MACE-MPA-0 (machine-learned potential) gives Pt2B (space group Pnnm) a mean atomic volume of 13 Å³ per atom. vdW-DF3-opt2 gives Cu4Hg2SiGeS8 (space group Pm) (remark: doubtful: it includes the strain energy of another functional's geometry) a mixing energy relative to Cu2HgSiS4 and Cu2HgGeS4 in the Pmn21 structure of 0.739 meV atom⁻¹. r2SCAN+D3(BJ) gives Sn2S3Se (space group Pmn21) a mean atomic volume of 24 Å³ per atom. PBEsol predicts that Ca6SeTe3S2 (space group C2) has a mean atomic volume of 27 Å³ per atom. PET-OMAD-S (machine-learned potential) gives thortveitite-type In2Ge2O7 (space group C2/m) (+1% biaxial strain in the (001) plane) a mean atomic volume of 13 Å³ per atom. Measurements on unstrained In2Ge2O7 (C2/m) find a volume of 12.54 Å³/atom (diffraction). GAM gives Ag2GeTe2S (space group Cmc21) (under 2 GPa pressure) (remark: without LO-TO splitting) a highest phonon wavenumber at q = 0 (without LO–TO splitting) of 309 cm⁻¹. Hartree-Fock gives MgZn7S7Se (space group P3m1) (on the lattice of CdZn7S7Se) a computed Eg^dir of 9.012 eV. HSE06 gives Ba3MoO6 (space group C2/m) a computed Eg^dir of 3.783 eV, a hole eff. mass (directional harmonic avg.) of 1.752 m0, a polycrystalline shear modulus in the Voigt-Reuss-Hill approximation of 22.29 GPa, a VRH Young's modulus of 62.16 GPa, a Hill-averaged Poisson ratio of 0.394 and a longitudinal sound velocity vl (polycrystalline) of 4.615 km s⁻¹. PBEsol gives La2AgCuSi2 (space group P-6m2) a DOS within ~0.2 eV of EF of 0.470 states/eV per atom, a polycrystalline shear modulus in the Voigt-Reuss-Hill approximation of 45.35 GPa, a VRH Young's modulus of 115.8 GPa, a C11 of 167.1 GPa, a C12 of 56.95 GPa and a C13 of 63.06 GPa. PET-OMat-S (machine-learned potential) predicts that Y2Fe2CSi2 (space group C2/m) (under 3 GPa pressure) has a frequency of the lowest Γ-point optical mode (negative values denote imaginary frequencies) of 151.9 cm⁻¹. M06-HF predicts that MgZn3S2Se2 (space group R3m) (+0.5% uniaxial strain along [0001]) has a computed E_gap of 7.7 eV. optB88-vdW predicts that NaCl-type GaTe ((001)-plane biaxial strain: +0.75%) (remark: without LO-TO splitting) has a highest phonon wavenumber at q = 0 (without LO–TO splitting) of 83 cm⁻¹. In experiments on unstrained GaTe (monoclinic, C2/m), the highest zone-centre phonon is 283.8 cm⁻¹ (angle-resolved polarized Raman). MN15-L gives InAl2P2Sb (space group Imm2) a conduction-band effective mass of 0.33 m0. HSE06 gives wurtzite CdTe (space group P63mc) (+3% shear strain between [11-20] and [1-100]) a frequency of the lowest Γ-point optical mode (negative values denote imaginary frequencies) of 30.04 cm⁻¹. HSE06 predicts that Ba2GaSi3 (space group Pmm2) has a computed E_gap of 0.0 eV. SCAN+rVV10 predicts that MgGeO3 (space group C2/m) (on the lattice of MgSiO3) has a computed Eg^dir of 3.853 eV. Experimentally, unstrained MgGeO3 (Pbca) has an optical gap of 5.68 eV (polycrystal, 295 K, diffuse reflectance).